First-principles data

compound  symmetry  case  lab value  theory  remark  result
CoAuSb$_{4}$  C2/m  with the lattice vectors of CoAuBi$_{4}$  -  rev-vdW-DF2  -  average distance from each atom to its closest neighbor 2.809 Å; average distance from the Sb site to its 8 nearest neighbors 3.070 Å
Rb2Ca2AsSb  P4mm  -  -  PBEsol+D3(BJ)  -  conduction-band effective mass 0.24 mₑ
Ag  -  -  -  LAK  doubtful  density of electronic states g(E) within roughly 0.2 eV on either side of the Fermi level 0.273 states/eV per atom
ordered ZnS$_{0.5}$Se$_{0.25}$Te$_{0.25}$  P1  ordered P1 structure with 54% unlike-atom pairs  -  HSE03  -  calculated band-gap energy 1.71 eV
tetragonal ZrO$_{2}$  -  -  -  optB88-vdW  -  lowest Γ-point phonon frequency excluding acoustic modes (imaginary reported as negative) 97.14 cm-1
ordered Zn$_{0.5}$Hg$_{0.5}$Cl$_{2}$  P$\bar{4}$m2  with the lattice vectors of CdHgCl$_{4}$  -  PBE+D3(BJ)  -  average distance from each atom to its closest neighbor 2.479 Å; average distance from the Zn site to its 4 nearest neighbors 2.401 Å
SrLa$_{2}$Cu$_{2}$O$_{6}$  I4/mmm  -  a = 3.864 Å (tetragonal)  PBEsol  -  lattice constant a 3.823 Å; c-axis lattice parameter 19.69 Å; calculated density 6.791 g/cc; average distance from each atom to its closest neighbor 2.117 Å
ordered Sn$_{0.5}$Si$_{0.5}$O$_{2}$  P2  with the lattice vectors of TiSiO$_{4}$  -  AM05  -  conduction-band effective mass 0.51 mₑ
Fe  I4/mmm  uniaxial [100] strain of +0.8%  unstrained Fe (Im-3m): volume 11.64 Å³/atom (10 K, diffraction)  r2SCAN  -  atomic volume 11.5 Å³ per atom
ordered MoSe$_{1.5}$Te$_{0.5}$  P$\bar{6}$m2  ordered P3m1 structure with 15% unlike-atom pairs  MoSe1.5Te0.5 (alloy, P63/mmc): optical gap 1.42 eV (1 layer, photoluminescence peak)  r2SCAN  -  calculated band-gap energy 0.31 eV
GaAs  -  -  highest zone-centre phonon 267.5 cm⁻¹ (zone-centre TO phonon)  PBE+D3  without LO-TO splitting  highest optical phonon frequency at Γ 263 cm-1
trigonal K$_{1.5}$Na$_{0.5}$CrO$_{4}$  -  at 1.5 gigapascals  K1.5Na0.5CrO4 (P-3m1) at ambient pressure: highest zone-centre phonon 943.5 cm⁻¹ (powder, 297 K, infrared absorption)  PBE  without LO-TO splitting  highest optical phonon frequency at Γ 968 cm-1
NbRu  R$\bar{3}$m  -  -  PBEsol  -  density of electronic states g(E) within roughly 0.2 eV on either side of the Fermi level 1.233 states/eV per atom; mean Fermi speed 4.409 10⁵ m/s
rock salt AlN  -  under biaxial strain of +1% in the (111) plane  -  PBEsol  -  ΔE vs. the undeformed cell 3.554 meV per atom; mean biaxial stress (tension positive) 6.952 GPa
V$_{4}$CN$_{3}$  Pm$\bar{3}$m  at 7.5 gigapascals  -  LDA  -  density of electronic states g(E) within roughly 0.2 eV on either side of the Fermi level 0.690 states/eV per atom
SnGe5  Imm2  -  -  rev-vdW-DF2  -  density of electronic states g(E) within roughly 0.2 eV on either side of the Fermi level 0.056 states/eV per atom